Within DFT (r2SCAN), AlB4N5 (space group No. 44) is found to have a theoretical smallest direct gap of 3.911 eV.
ordered Sn0.4Ge0.2Si0.4 (space group No. 166) ((0001) in-plane biaxial strain of +1.6%) was studied in hybrid DFT (HSE06) (remark: doubtful), where its theoretical smallest direct gap equals 0.419 eV.
zinc-blende SiGe (space group F-43m) (+2.4% biaxial strain in the (110) plane, other dimensions held) was studied in hybrid DFT (HSE06), where its theoretical smallest direct gap equals 1.920 eV, its energy relative to the unstrained cell equals 16.18 meV/atom and its mean in-plane stress, positive in tension equals 4.705 GPa.
Within LC-ωPBE, ordered FrTlI1.5Br0.5 (space group No. 6) (+2% uniaxial deformation along [001]) is found to have a theoretical smallest direct gap of 8.444 eV.
Within B3LYP, In6WO12 (space group R-3) (-3% biaxial strain in the (0001) plane) is found to have a theoretical smallest direct gap of 4.168 eV.
Ca3SnSe4 (calcium tin selenide) (space group No. 123) (at 1 gigapascals) was studied in HISS, where its theoretical smallest direct gap equals 0.726 eV.
Within WC, wurtzite zinc(II) selenide is found to have a theoretical smallest direct gap of 1.175 eV. As measured, it has a band gap of 2.8 eV (wurtzite).
chalcopyrite AIS (space group No. 122) ((001) in-plane biaxial strain of -3%) was studied in B3PW91, where its theoretical smallest direct gap equals 1.794 eV. Measurements on unstrained AgInS2 (chalcopyrite, I-42d) find a band gap of 1.87 eV (direct).
ecandrewsite (zinc metatitanate) (+2.4% biaxial strain parallel to (0001), zero out-of-plane strain) was studied in DFT (r2SCAN), where its theoretical smallest direct gap equals 3.474 eV. In experiments on unstrained ZnTiO3 (R-3), the band gap is 3.1 eV.
Within AK13, B2NP (space group No. 115) (+2% biaxial strain parallel to (001), zero out-of-plane strain) is found to have a theoretical smallest direct gap of 1.402 eV.
Within WC, ordered KLi2As0.5Sb0.5 (space group No. 25) is found to have a theoretical smallest direct gap of 0.724 eV.
Within ωB97X, ordered Sn0.125Ge0.125Si0.75 (space group No. 25) (at 2 gigapascals) is found to have a theoretical smallest direct gap of 5.198 eV.
YNbO4 (space group I41/amd) (+1.5% shear strain between [100] and [001]) was studied in B1WC, where its theoretical smallest direct gap equals 5.542 eV. Experiment gives unstrained YNbO4 (monoclinic fergusonite, C2/c) a band gap of 4.55 eV (powder, UV-vis diffuse reflectance).
KNa2P (potassium sodium phosphide) (space group No. 59) (+1.5% biaxial strain parallel to (001), zero out-of-plane strain) was studied in WC, where its theoretical smallest direct gap equals 0.268 eV.
Within GW (G0W0 from HSE06), Rb2AgCuTe2 (space group P-6m2) (on the lattice of K2AgCuTe2) is found to have a theoretical smallest direct gap of 1.853 eV.
Within HISS, ordered Ga0.2In0.8P0.4As0.6 (space group No. 44) (+3% biaxial strain parallel to (001), zero out-of-plane strain) is found to have a theoretical smallest direct gap of 0.905 eV, an energy relative to the unstrained cell of 21.56 meV/atom and a mean in-plane stress, positive in tension of 4.199 GPa.
Within revM06, cubic sodium antimonide (+0.5% uniaxial deformation along [001]) is found to have a theoretical smallest direct gap of 2.668 eV, an energy relative to the unstrained cell of -0.010 meV/atom and a uniaxial stress, positive in tension of 0.056 GPa. In the lab, Na3Sb (hexagonal, P63/mmc) shows a band gap of 1.1 eV (n-type photocathode).
Within hybrid DFT (HSE06), CsLiGeF6 (space group P312) (on the lattice of RbLiGeF6) is found to have a theoretical smallest direct gap of 8.553 eV.
Within r2SCANh, SrCaSc4O8 (space group F-43m) (+2.25% biaxial strain in the (110) plane) is found to have a theoretical smallest direct gap of 5.310 eV.
In7P5As2 (space group R3m) was studied in HSE03, where its theoretical smallest direct gap equals 0.716 eV.
In2Al2N3As (space group C2) was studied in GW (G0W0 from HSE06), where its theoretical smallest direct gap equals 1.098 eV.
Within DFT-LDA, Ag2InGaSe2Te2 (space group C2) (+3% biaxial strain in the (001) plane) (remark: doubtful: the gap is so narrow that the bands may be crossed or inverted) is found to have a theoretical smallest direct gap of 0.034 eV.
Rb2NaP (rubidium sodium phosphide) (space group No. 194) (+1.5% biaxial strain parallel to (0001), zero out-of-plane strain) was studied in hybrid DFT (HSE06), where its theoretical smallest direct gap equals 0.764 eV, its energy relative to the unstrained cell equals 2.067 meV/atom and its mean in-plane stress, positive in tension equals 0.623 GPa.
NaH2N (space group No. 113) ((001) in-plane biaxial strain of -1%) was studied in rMGGAC, where its theoretical smallest direct gap equals 3.495 eV.
SrCa5O6 (strontium calcium oxide) (space group No. 12) ((001) in-plane biaxial strain of -1%) was studied in hybrid DFT (HSE06), where its theoretical smallest direct gap equals 5.460 eV.
Li2MgHgF6 (space group R3) (+3% uniaxial strain along [0001], other dimensions held) was studied in M06-2X, where its theoretical smallest direct gap equals 8.639 eV.
CuAg4NCl2 (space group No. 71) was studied in HSE12s, where its theoretical smallest direct gap equals 2.586 eV.
monoclinic lanthanum disulfide was studied in LAK, where its theoretical smallest direct gap equals 1.698 eV.
Within WC, TiGeO4 (space group No. 113) is found to have a theoretical smallest direct gap of 1.328 eV.
Within hybrid DFT (HSE06), SrMg2P2 (strontium magnesium phosphide) (space group No. 139) is found to have a theoretical smallest direct gap of 1.979 eV.
Within GLLB-SC, GeSi5 (space group I-4m2) (-0.8% uniaxial strain along [001]) is found to have a theoretical smallest direct gap of 0.891 eV.
RbKTl2BrCl3 (space group Pm) was studied in RS-DDH, where its theoretical smallest direct gap equals 5.672 eV.